{"compound": "Co₃AgCu₃", "space_group": "I4mm, no. 107", "method": "GGA-PBEsol", "density of electronic states g(E) within roughly 0.2 eV on either side of the Fermi level [states/eV per atom]": 0.879, "spin polarisation near the Fermi level [%]": -64.40, "maximum local spin moment [μ_B]": 1.600}
{"compound": "Zr₂WAu", "space_group": "P4/mmm, no. 123", "method": "MACE-MPA-0 (machine-learned potential)", "B0 [GPa]": 126}
{"compound": "ScPb₂TaO₆", "space_group": "P4/mmm, no. 123", "method": "GGA-PBEsol", "atomic volume [Å³/atom]": 13.3}
{"compound": "Ga₆AlAsSb₆", "space_group": "R3m, no. 160", "system": "+2% biaxial strain in the (0001) plane", "method": "vdW-DF2", "density of electronic states g(E) within roughly 0.4 eV on either side of the Fermi level [states/eV per atom]": 0.076}
{"compound": "Cs₅AuO₂Se", "space_group": "P4/mmm, no. 123", "method": "MVS", "median ħω of optical transitions [eV]": 7.043}
{"compound": "Ca₄LiSn₂", "space_group": "R3̄m, no. 166", "method": "LDA", "density of electronic states g(E) within roughly 0.2 eV on either side of the Fermi level [states/eV per atom]": 0.470}
{"compound": "Zr₂Ti₄FeAs₂", "space_group": "Amm2, no. 38", "method": "r²SCAN", "ΔEf [eV per atom]": -0.58}
{"compound": "Sc₂Zn₅Ga", "space_group": "Amm2, no. 38", "method": "WC", "computed band gap [eV]": 0.00}
{"compound": "MgHCl", "space_group": "P63/mmc", "method": "GW (G0W0@PBE)", "computed band gap [eV]": 5.59}
{"compound": "LaAu4In3", "space_group": "P4/mmm", "method": "TM", "atomic volume [Å³/atom]": 23.0}
{"compound": "Mg₂Pb₂ZnSe₅", "space_group": "Imm2, no. 44", "method": "r²SCAN-L", "remark": "doubtful", "direction-averaged hole mass mh (harmonic mean) [m_e]": 0.645}
{"compound": "HfPt₂Se₅Te", "space_group": "P3m1, no. 156", "method": "r²SCAN+rVV10", "computed band gap [eV]": 0.00}
{"compound": "V3NbMn2", "space_group": "P4/mmm", "method": "r²SCAN", "remark": "without LO-TO splitting", "highest-frequency Γ mode without LO–TO splitting [cm^-1]": 353}
{"compound": "Si₅Ge₃Sn₂", "space_group": "Cm, no. 8", "system": "-0.75% uniaxial strain along [001]", "method": "GFN1-xTB (tight binding)", "ΔE vs. the undeformed cell [meV atom⁻¹]": 0.465, "σ (uniaxial, tension positive) [GPa]": -0.830}
{"compound": "PbSbNO₂", "space_group": "P4/mmm, no. 123", "method": "CHGNet 0.3.0 (machine-learned potential)", "C44 [GPa]": 52.04, "VRH Poisson's ratio": 0.336, "longitudinal sound velocity vl (polycrystalline) [km/s]": 5.188, "S-wave velocity of the polycrystalline material [km/s]": 2.577, "θD from elastic constants [K]": 358.9}
{"compound": "zinc selenide", "space_group": "P6₃/mmc, no. 194", "method": "HSE06", "remark": "doubtful", "computed band gap [eV]": 0.66, "experimental value": "ZnSe (F-43m): band gap = 2.7 eV (p-type)"}
{"compound": "TaVPd", "space_group": "P4mm, no. 99", "method": "WC", "density of electronic states g(E) within roughly 0.2 eV on either side of the Fermi level [states/eV per atom]": 0.931}
{"compound": "lithium thiogallate", "space_group": "Fdd2, no. 43", "method": "GGA-PBEsol", "atomic volume [Å³/atom]": 20.1, "experimental value": "LiGaS2 (Pna21): volume = 20.01 Å³/atom (diffraction)"}
{"compound": "ZrPdGe", "space_group": "P63mc", "method": "GGA-PBEsol", "ΔEf [eV per atom]": -0.89}
{"compound": "Sn₂SeTe", "system": "two-dimensional (2D) nanosheet", "method": "sX-LDA", "computed minimum vertical band gap [eV]": 0.767}
{"compound": "Ti₂ZnGa₃", "space_group": "Cmmm, no. 65", "system": "-1.5% uniaxial strain along [100]", "method": "MACE-MPA-0 (machine-learned potential)", "atomic volume [Å³/atom]": 15.4}
{"compound": "Mo₆Al₇", "space_group": "R3̄m, no. 166", "method": "r²SCAN+rVV10", "atomic volume [Å³/atom]": 14.7}
{"compound": "barium zincate", "space_group": "P3₁21, no. 152", "system": "-1.6% biaxial strain in the (10-10) plane", "method": "GGA-PBEsol", "atomic volume [Å³/atom]": 16.3, "experimental value": "unstrained BaZnO2 (P3121): volume = 16.84 Å³/atom (diffraction)"}
{"compound": "Ti₆CuTe₂", "space_group": "P6̄2m, no. 189", "method": "PET-MAD-S 1.6 (machine-learned potential)", "B0 [GPa]": 122}